r²SCAN gives Li2PtSi3 (space group R-3m) a net moment of 0.00 μB/atom.
r²SCAN predicts that Rb2Pd2Pt (space group R-3m) has a density of 5.11 g/cm³, an energy above competing phases of 10 meV/atom, a cohesive energy of 3.17 eV/atom and a states at Fermi level of 0.49 per eV per atom.
rev-vdW-DF2 predicts that Pb7CuI16 (space group C2/m) has a density of 5.96 g/cm³ and an energy above competing phases of 29 meV/atom.
Our DFT code (PBEsol) predicts that AlN: AlN with 1 Ge added, and 1 Al and 2 N removed, in charge state −1, structure 0a7899 has an energy from the start of -1.69 eV.
r2SCAN+rVV10 predicts that CsYHgSe3 (space group Cmcm) has a volume of 30.9 Å³/atom. As measured, it has a volume of 30.65 Å³/atom (153 K, diffraction).
r²SCAN gives LuNiGa4H (space group Cmcm) (no spin) a density of 8.33 g/cm³, a cohesive energy of 3.58 eV/atom and a states at Fermi level of 0.284 per eV per atom.
HSE (25% exact exchange in Si, 33% in Ge) defect energies with mass action gives as-grown Ge:Ga (Ga concentration 10^20.55 cm⁻³, growth at 900 °C) (remark: in holes, at the solubility limit) a log10 of the doping limit per cm³ of 20.72.
r2SCAN+rVV10 gives the (311) facet of VP (vanadium phosphide) (space group Fm-3m) (remark: perhaps lowered by a distortion) a surface energy of 1.31 J/m2.
r²SCAN predicts that SrV2Al20 (space group Fd-3m) has an energy of formation of -0.17 eV/atom.
r2SCAN+rVV10 predicts that Rb2AgCl3 (space group Pnma) has a density of 3.60 g/cm³, an energy above competing phases of -9 meV/atom and a cohesive energy of 3.22 eV/atom.
r²SCAN gives MgCo2P2 (space group I4/mmm) a volume of 12.7 Å³/atom.
r²SCAN predicts that a CsCl-type ScMg(110) slab has a work function of 3.86 eV.
DD-RSH-CAM, with the vacuum from r2SCAN+rVV10 predicts that a delafossite copper gallium oxide(01-12) slab has an ionisation energy by DD-RSH-CAM of 6.35 eV and an electron affinity by DD-RSH-CAM of 3.09 eV.
VASP (PBEsol with hybrid band edges) gives magnesium-doped GaAs with a dopant concentration of 10^15.4 cm⁻³, annealed at 450 °C after growth at 625 °C, an anion share of 0.5 and a hydrogen partial pressure of 10^−1 bar a log10 of the holes per cm³ of 15.40, a log10 of the compensating charge per cm³ of 12.21 and a supersaturation of -0.852 eV.
VASP (PBE, rigid bands) predicts that the Cl/Si1Ge4Si1/NC stack stretched by 1% and carrying 2.45×10¹³ holes cm⁻² has a Stark shift of the gap of -40 meV, a gate voltage of -2.62 V and a capacitance-equivalent thickness of 1.71 nm.
DD-r2SCANH with spin-orbit coupling gives K3ZnAlO4 (space group I222) an excess of the least direct gap over the band gap by DD-r2SCANH of 0.37 eV.
HSE06 predicts that Cu2Hg3Cl8 (space group R-3m) has a calculated least direct gap of 1.89 eV.
DD-r2SCANH with spin-orbit coupling gives RbBiRh2O6 (space group R-3) an excess of the least direct gap over the band gap by DD-r2SCANH of 0.31 eV.
HSE06 gives Cs3LuAs2 (space group Ibam) a calculated band gap of 1.29 eV.
r²SCAN gives CsAcMo2O8 (space group I4/m) a calculated band gap of 4.36 eV.
PBE predicts that the (110) surface of CaAc3 (space group Pm-3m) has a surface energy of 0.71 J/m2.
PBE hop and exchange barriers with kinetic Monte Carlo gives a homoepitaxial Pd(100) film grown at 425 K and 0.2 ML/s an atoms swapped into the seed of 0.0 %.
r2SCAN+rVV10 gives BaSc2Te4 (space group Pnma) a density of 5.49 g/cm³, an energy above competing phases of -32 meV/atom and a cohesive energy of 4.62 eV/atom.
HSE06, changed by as much as spin-orbit coupling changes PBE's gives In2ZrI6 (space group P21/c) (gap: HSE06, wavelength: 589, thickness: 500) a calculated band gap with spin-orbit coupling of 1.77 eV.
RPBE gives the (110) surface of B2 TiOs (space group Pm-3m) (remark: on (110), nearest to Os) a barrier to splitting gaseous N2 in RPBE of 0.20 eV and a barrier to splitting adsorbed N2 in RPBE of 0.74 eV.
Our DFT code (PBEsol) predicts that HfO2: polar orthorhombic HfO2 with 1 N, 1 Y and 1 H added, and 1 Hf and 1 O removed, in charge state −1, structure e94ee3 has an energy from the start of -0.74 eV.
DD-r2SCANH with spin-orbit coupling gives rhombohedral LaOF (space group R-3m) an excess of the least direct gap over the band gap by DD-r2SCANH of 0.00 eV.
r²SCAN predicts that an α-titanium(10-11) slab has a surface energy of 2.12 J/m2. When Ti (P63/mmc) is measured, the mean surface energy is 1.7 J/m².
PBE gives La2MgIr (space group Fm-3m) a density of 7.92 g/cm³, an energy above competing phases of 208 meV/atom, a cohesive energy of 4.62 eV/atom and a states at Fermi level of 0.64 per eV per atom.
r²SCAN gives NaAcSiSe4 (space group Ama2) a volume of 27.8 Å³/atom.
Our DFT code (r2SCAN) gives 4H-SiC, doped with 10^18.4 cm⁻³ Al, grown at 2150 °C with anion share 1 a log10 of the holes per cm³ of 17.75, a log10 of the compensating charge per cm³ of 13.57 and a supersaturation of -1.74 eV.
Our DFT code (PBE-D4) predicts that GaSc[Ir(CN)6]2 under −1% strain has a stiffness under even strain of 35.0 GPa, a binding of H2O of 31.6 kJ/mol and a largest sphere that fits of 3.81 Å.